{"formula": "CdPtF6", "sg": "R-3, #148", "xc": "r2SCAN meta-GGA", "bulk modulus [GPa]": 33}
{"formula": "CaMg15Sn16O48", "sg": "R3, #146", "xc": "r2SCANh", "computed band gap [eV]": 4.47}
{"formula": "Ca7SnV8O16", "sg": "C2", "xc": "HSE06 hybrid DFT", "net moment [μB per atom]": 0.00}
{"formula": "Rh3Si4", "sg": "Pnma, #62", "case": "(211) face", "xc": "r2SCAN meta-GGA", "surface energy [J/m²]": 1.71}
{"formula": "SrGa2S4", "sg": "Cccm", "case": "(011) surface", "xc": "r2SCAN meta-GGA", "surface energy [J/m²]": 0.29}
{"formula": "zirconium titanate (ZrTiO4)", "sg": "P2/c, #13", "case": "element: H", "xc": "the filling of voids (a learned potential's choice of filling)", "H atoms taken up per formula unit": 2}
{"formula": "Fe4Co", "sg": "C2/m, #12", "xc": "r2SCAN meta-GGA", "shear modulus [GPa]": 86, "Young's modulus [GPa]": 223}
{"formula": "Sc6RhTe2", "sg": "P-62m, #189", "xc": "r2SCAN meta-GGA", "energy of formation [eV per atom]": -0.87}
{"formula": "Mg2PN3", "sg": "Cmc21, #36", "xc": "r2SCAN+rVV10", "net moment [μB per atom]": 0.00}
{"formula": "Sc3C4", "sg": "P4/mnc, #128", "case": "interstitial fluorine (F(i))", "xc": "r2SCAN meta-GGA", "remark": "with one C atom pushed out of its site", "volume that one added F atom takes up [Å³]": 8.3}
{"formula": "InAlN2", "sg": "Pna21, #33", "xc": "DD-RSH-CAM with spin-orbit coupling", "computed excess of the least direct gap over the band gap by DD-RSH-CAM [eV]": 0.00}
{"formula": "LaPt2Al", "sg": "Pnma", "xc": "r2SCAN meta-GGA", "energy of formation [eV per atom]": -1.19}
{"formula": "PdGeS3", "sg": "C2/m", "case": "P on S's site", "xc": "the study of a defect (r2SCAN+rVV10, against HSE06's band edges)", "defect's formation energy in mid-gap, under the growth that favours it [eV]": 1.59}
{"formula": "La3AlO", "sg": "Pm-3m, #221", "xc": "r2SCAN+rVV10", "highest zone-centre line's slope with pressure [cm⁻¹ per GPa]": 9.70, "highest zone-centre line's Grüneisen parameter": 1.95, "least Grüneisen parameter of a zone-centre line above 50 cm⁻¹": 0.05, "bulk modulus under hydrostatic pressure [GPa]": 73, "highest vibration at Γ, without the longitudinal shift [cm⁻¹]": 361}
{"formula": "La2Pd3Al2", "sg": "Cmcm, #63", "case": "(112) face", "xc": "r2SCAN meta-GGA", "surface energy [J/m²]": 1.04}
{"formula": "NbTe3", "sg": "Cmcm", "xc": "r2SCAN+rVV10", "energy of the cheapest swap of two unlike atoms [eV]": 3.78}
{"formula": "YIrO4", "sg": "P21/c, #14", "case": "neutral oxygen monovacancy (V(O))", "xc": "r2SCAN meta-GGA", "change of the net moment by a vacancy [μB]": 1.86}
{"formula": "orthorhombic lanthanum manganite", "observed": "volume 12.14 Å³/atom (diffraction)", "xc": "r2SCAN meta-GGA", "volume [Å³ per atom]": 12.0}
{"formula": "SrTi2O5", "sg": "Pmmn, #59", "xc": "G0W0 with spin-orbit coupling", "computed band gap [eV]": 5.61}
{"formula": "Mg4Te3S", "sg": "Pmm2, #25", "case": "(010) face", "xc": "r2SCAN meta-GGA", "surface energy [J/m²]": 0.40}
{"formula": "Zr4GeC2", "sg": "Cmcm", "xc": "r2SCAN+rVV10", "computed band gap [eV]": 0.00}
{"formula": "ScIn3N4", "sg": "Cm, #8", "xc": "the study of doping limits (r2SCAN, against HSE06's band edges)", "n-type doping limit below the conduction-band bottom [eV]": -1.93, "p-type doping limit above the valence-band top [eV]": 0.55, "higher doping limit [eV]": 0.55}
{"formula": "Pd3Sb2P", "sg": "Cmc21, #36", "xc": "r2SCAN meta-GGA", "energy of formation [eV per atom]": -0.38}
{"formula": "LuAl3C3", "sg": "P63/mmc, #194", "case": "(11-20) face", "xc": "the study of adsorption in HSE06 (starting from r2SCAN's structures)", "adsorption energy of H by HSE06 [eV]": -1.10}